Computed values

At the r2SCAN level, C11H18O4 (P-1) shows an electronic band gap at the r2SCAN level without SOC of 5.26 eV.
According to r2SCAN, LaAg2InF8 (P2/m) has an electronic band gap at the r2SCAN level without SOC of 2.19 eV.
According to r2SCAN, C14H15N5O6 (Pc) has an electronic band gap at the r2SCAN level without SOC of 1.87 eV.
According to r2SCAN, BiIn2Te4 (P4/nnc) has an electronic band gap at the r2SCAN level without SOC of 1.23 eV.
At the r2SCAN level, YSiO (R-3m) shows an electronic band gap at the r2SCAN level without SOC of 0.79 eV.
According to r2SCAN, NaTiGe(PO4)3 (R-3) has an electronic band gap at the r2SCAN level without SOC of 3.59 eV.
According to r2SCAN, NaI (Fm-3m) has an electronic band gap at the r2SCAN level without SOC of 4.54 eV. In the lab, it shows an optical gap of 5.6 eV (lowest absorption peak).
According to r2SCAN, X2-Lu2SiO5 (C2/c) has an electronic band gap at the r2SCAN level without SOC of 5.03 eV. In the lab, it shows an optical gap of 6.6 eV (8 K).
According to r2SCAN, C8H9BrN2O4 (P-1) has an electronic band gap at the r2SCAN level without SOC of 2.06 eV.
At the r2SCAN level, CuGa2Se3Br (Cm) shows an electronic band gap at the r2SCAN level without SOC of 0.87 eV.
According to r2SCAN, Bi3TaO7 (P-1) has an electronic band gap at the r2SCAN level without SOC of 3.01 eV.
At the r2SCAN level, LiGa(CO3)2 (R-3) shows an electronic band gap at the r2SCAN level without SOC of 4.57 eV.
According to r2SCAN, Rb2LiAg3F12 (R-3) has an electronic band gap at the r2SCAN level without SOC of 2.04 eV.
At the r2SCAN level, CuIrS2 (P21/m) shows an electronic band gap at the r2SCAN level without SOC of 1.13 eV.
According to r2SCAN, Li3Mg2F7 (Cmc21) has an electronic band gap at the r2SCAN level without SOC of 8.57 eV.
At the r2SCAN level, C16H11ClOSe (P-1) shows an electronic band gap at the r2SCAN level without SOC of 3.02 eV.